crystal  space group  case  functional  remark  result  lab value
AuAg2Sb2  Aea2, No. 41  -  DFT (PBEsol)  -  formation energy 0.12 eV/atom  -
NbCSi  Fdd2  at 1.5 GPa  AM05  -  density of states within about 0.2 eV of the Fermi level 0.439 states/eV per atom  -
zinc-blende SiC  -  biaxially strained by +3% in the (001) plane  non-SCC DFTB (tight binding)  without LO-TO splitting  highest zone-center phonon frequency 597 cm-1  unstrained SiC (3C (zinc blende), F-43m): highest zone-centre phonon 797.5 cm⁻¹ (292 K, FTIR reflectance)
BiVSe4  P-6m2, No. 187  -  DFT (PBE)  doubtful: it includes the strain energy of another functional's geometry  formation energy -0.22 eV/atom  -
Hf2Nb2CN3  Pm  -0.75% biaxial strain in the (001) plane  PET-OMat-S (machine-learned potential)  -  energy relative to the unstrained cell 1.862 meV/atom; mean in-plane stress, positive in tension -3.366 GPa  -
MnNiCr2O6  R3, No. 146  -  PBE+U  -  formation energy -1.97 eV/atom  -
Li2SnMoO6  R-3, No. 148  biaxially strained by -4.5% in the (0001) plane  DFT-LDA  -  lowest optical phonon at the zone centre (negative if imaginary) 175.7 cm⁻¹  -
Au3In3N2Sb2  P4mm  -  MACE-MPA-0 (machine-learned potential)  -  volume 21.2 Å³/atom  -
MgZn3O4  P4/mmm, No. 123  -  DFT (PBEsol)  -  formation energy -1.71 eV/atom  -
Li2CrNiO4  Imma, No. 74  -  PBE+U  -  net magnetic moment 0.50 μB/atom  -
K2NiF4-type Sr2SnO4  I4/mmm, No. 139  -  HSE06@PBE  -  calculated smallest direct gap 4.527 eV  Sr2SnO4 (Cmce): optical gap 4.6 eV (roughly, at an unstated temperature, by optical absorption)
TiCuAl2  P4/mmm  -  DFT (PBEsol)  without LO-TO splitting  highest zone-center phonon frequency 382 cm-1  -
Te  C2/m, No. 12  -  PBE+D3(BJ)  -  density of states within about 0.4 eV of the Fermi level 0.536 states/eV per atom; energy relative to the P3121 structure 23.71 meV/atom  -
orthorhombic NaOH  -  relaxed from P21/m  SevenNet-l3i5+D3(BJ) (machine-learned potential)  -  volume 10.5 Å³/atom  NaOH (P21/m): volume 10.98 Å³/atom (diffraction)
Zn2Fe2Ir2O9  P-3c1, No. 165  -  PBE+U  -  lattice constant a 5.207 Å; lattice constant c 13.85 Å  -
PdNi3Ge4  Pm, No. 6  -  PET-OMat-S (machine-learned potential)  -  formation energy -0.31 eV/atom  -
Mo5Ge3  I4/mcm, No. 140  biaxially strained by -1.6% in the (001) plane  r2SCAN meta-GGA  -  volume 14.7 Å³/atom  -
SnZnTe2  -  2D sheet, strained +1.5% along both in-plane axes  HSE06@PBE  doubtful  ionization energy 5.95 eV  -
NiAs-type MnSe  P63/mmc, No. 194  -  DFT (PBE)  -  lowest optical phonon at the zone centre (negative if imaginary) 82.97 cm⁻¹  -
orthorhombic NiGe  -  -  DFT (PBEsol)  doubtful: it includes the strain energy of another functional's geometry  formation energy -0.37 eV/atom  -
Al3In  I4/mmm, No. 139  biaxially strained by +2% in the (001) plane  DFT (PBEsol)  doubtful: the k-mesh, or the interpolation on it, may be too coarse  lowest optical phonon at the zone centre (negative if imaginary) 132.4 cm⁻¹  -
CoRu2Si6  Immm, No. 71  in the unit cell of CoNi2Si6  DFT (PBE)  -  density of states within about 0.2 eV of the Fermi level 0.323 states/eV per atom  -
Cr2VTe4  C2/m, No. 12  biaxially strained by -3% in the (001) plane  DFT-LDA  -  net magnetic moment 1.01 μB/atom  -
La2PbSnO6  R-3  +1.2% uniaxial strain along [11-20]  MACE-MPA-0 (machine-learned potential)  -  energy relative to the unstrained cell 0.868 meV/atom; uniaxial stress, positive in tension 1.399 GPa  -